crystal	symmetry	system	functional	remark	highest phonon wavenumber at q = 0 (without LO–TO splitting) [cm⁻¹]	experimental value
CaRe2O8	P-3m1	on the lattice of CaMn2O8	r2SCAN+D3(BJ)	doubtful; without LO-TO splitting	1063	-
B3NP2	Imm2	-	MACE-MPA-0 (machine-learned potential)	without LO-TO splitting	613	-
CdGeAsSb	Cc	-	PET-OMat-S (machine-learned potential)	without LO-TO splitting	237	-
HgZnSSe	P3m1	+3% biaxial strain in the (0001) plane	r²SCAN	without LO-TO splitting	264	-
HfAs	P4/nmm	-	r²SCAN	doubtful; without LO-TO splitting	230	-
NaH2N	P-421m	-1.5% biaxial strain in the (001) plane, other dimensions held	HSE06+D3	doubtful: the cell may not be fully relaxed; without LO-TO splitting	3446	unstrained NaH2N (Fddd): highest zone-centre phonon 3258 cm⁻¹ (powder, 295 K, Raman spectroscopy)
Hf3Rh	Fm-3m	-	HISS	without LO-TO splitting	134	-
BaRhSiO6	P312	-	HSE	without LO-TO splitting	738	-
Ca4Zn	I4/mmm	on the lattice of Sr4Zn	GGA-PBEsol	without LO-TO splitting	127	-
Pb5Sn3Se8	R-3m	on the lattice of Cd5Sn3Se8	r²SCAN	without LO-TO splitting	184	-
VNi	P21/m	+1.6% uniaxial strain along [010]	r²SCAN	without LO-TO splitting	291	-
Be2STe	I-42d	+3.6% biaxial strain in the (001) plane, other dimensions held	GAM	without LO-TO splitting	524	-
MgLa2TiO6	R-3	-	LDA+U	without LO-TO splitting	740	MgLa2TiO6 (P21/c): highest zone-centre phonon 722.2 cm⁻¹ (powder, Raman)
Zr4N4At3Br	Fmm2	-	r2SCAN+D3(BJ)	without LO-TO splitting	758	-
Pt2Mo-type MoNi2	Immm	-	r²SCAN	without LO-TO splitting	259	-
In2Al3PAs4	I-4m2	-	r²SCAN	without LO-TO splitting	412	-
In6P4SbAs	Cm	-	GFN1-xTB (tight binding)	without LO-TO splitting	342	-
ScCu2Sn3	P6/mmm	-	DFT-LDA	without LO-TO splitting	233	-
Hf2SSe2Te	P3m1	on the lattice of Ge2SSe2Te	r2SCAN+rVV10	without LO-TO splitting	333	-
wurtzite BN	-	+0.75% shear strain between [11-20] and [1-100]	non-SCC DFTB (tight binding)	without LO-TO splitting	963	unstrained BN (hexagonal, AA' stacking, P63/mmc): highest zone-centre phonon 1367 cm⁻¹ (infrared spectroscopy)
V4SiS8	F-43m	-	r²SCAN	doubtful; without LO-TO splitting	468	-
KNa2LaI6	R3	+0.5% biaxial strain in the (0001) plane	GGA-PBEsol	without LO-TO splitting	150	-
PtAu2	C2/m	-	GGA-PBEsol	without LO-TO splitting	168	-
Na2Pb2S3	C2/m	+0.75% uniaxial strain along [001]	GGA-PBEsol	without LO-TO splitting	248	-